Calculated properties

Calculations on Hf2AlC MAX phase with optB88-vdW yield a mean atomic volume of 16.5 Å³/atom.
Calculations on Ga3Al3As2Sb4 in P3m1 (-0.8% (10-10) biaxial strain) with DFT-PBEsol yield an E(ε) − E(0) of 1.331 meV/atom and an average in-plane stress (tensile positive) of -0.943 GPa.
With r2SCAN+D3(BJ), we obtain for alpha-Bi2SeO5 in Aem2 a unit-cell edge length a of 11.36 angstrom, a b of 16.27 angstrom, a unit cell dimension c of 5.480 angstrom, a density of 7.567 g/cm^3 and a nearest-neighbor distance averaged over all atoms of 1.928 angstrom. Measurements on Bi2SeO5 (Aem2) find a = 11.425, b = 16.244, c = 5.487 Å (293 K, diffraction, on the paper's own axes).
With PBEsol+D3(BJ), we obtain for LiBa2O6Br in Fm-3m an E_f of -1.62 eV per atom.
With DFT (LDA), we obtain for Al4N3P in Cm a mh* (harmonic average over directions) of 0.383 m₀.
Calculations on Ba7Y3S2 in Cmmm with MACE-MPA-0 (machine-learned potential) yield an E_f of -0.38 eV per atom.
Calculations on ZnPtSn in F-43m with DFT-PBEsol yield a mean atomic volume of 19.3 Å³/atom.
With PBEsol+SOC, we obtain for MnIr2Ga in Fm-3m a density of states within about 0.2 eV of the Fermi energy of 0.609 states/eV per atom, a largest on-site spin moment of 3.315 μ_B and a largest magnitude of the atomic orbital moment μL of 0.096 μ_B.
With DFT-r2SCAN, we obtain for In3Ga2As3Sb2 in Imm2 (+3% uniaxial strain along [010], other dimensions held) an E(ε) − E(0) of 7.650 meV/atom and a uniaxial stress (tension positive) of 2.827 GPa.
Calculations on C12H24MnN6O2S4 in P2_1/c (pressurized to 4 GPa) with LDA+U yield a largest on-site spin moment of 4.426 μ_B.
With DFT-HSE06, we obtain for Pd2SnSb in Amm2 a calculated Eg of 0.00 eV.
Calculations on Ni3PtAg5 in Imm2 (spins alternating (100) planes) with DFT-PBEsol (remark: doubtful: a label or description may not fit the structure that was computed) yield a magnetic moment per atom of 0.00 μB per atom.
Calculations on Co5CuTi6 in Cmmm with DFT-PBEsol yield a bulk modulus B0 of 174 GPa.
With CHGNet 0.3.0 (machine-learned potential), we obtain for Co2Pt2Ni in Imm2 (-0.75% (001) biaxial strain) a mean atomic volume of 12.9 Å³/atom.
With PET-OMat-S (machine-learned potential), we obtain for Ni2GaS3 in Cm (atomic ordering with Imm2 symmetry) a mean atomic volume of 17.4 Å³/atom.
With DFT-r2SCAN, we obtain for Ir2Pd2SbAs in P4mm a calculated Eg of 0.00 eV.
Calculations on RbLiZrF6 in P312 with DFT-HSE06 yield an E_f of -3.57 eV per atom.
With DFT-PBEsol, we obtain for ordered HfTe0.25Se0.75 in C2 (biaxially strained by +1.6% in the (010) plane, cell otherwise fixed) an E(ε) − E(0) of 9.484 meV/atom and an average in-plane stress (tensile positive) of 4.794 GPa.
With DFT-PBEsol, we obtain for Hf2OsAl3 in P6_3/mmc a density of states within about 0.4 eV of the Fermi energy of 0.640 states/eV per atom, a shear modulus (VRH average) of 100.9 GPa, a Young's modulus E in the Hill approximation of 251.1 GPa, an elastic stiffness constant C11 of 276.6 GPa, an elastic stiffness constant C12 of 104.0 GPa and an elastic stiffness constant C13 of 99.75 GPa.
Calculations on Ag2HgSiS4 in Pmn2_1 (-1.5% (001) biaxial strain) with DFT-PBEsol yield a mean atomic volume of 21.4 Å³/atom.
With HSE06+D3, we obtain for Ca2Al2S5 in P-3m1 a mean atomic volume of 22.5 Å³/atom.
Calculations on CeNiCd in P-62m with SevenNet-l3i5 (machine-learned potential) yield an E_f of -0.31 eV per atom.
With DFT-r2SCAN, we obtain for Cu2CdGeTe4 in I-42m (uniaxial strain ∥ [001]: -1%) a mean atomic volume of 28.6 Å³/atom.
With mBJ, we obtain for ScAgSe2 in P-3m1 (+0.75% (10-10) biaxial strain) a calculated lowest direct bandgap of 1.765 eV.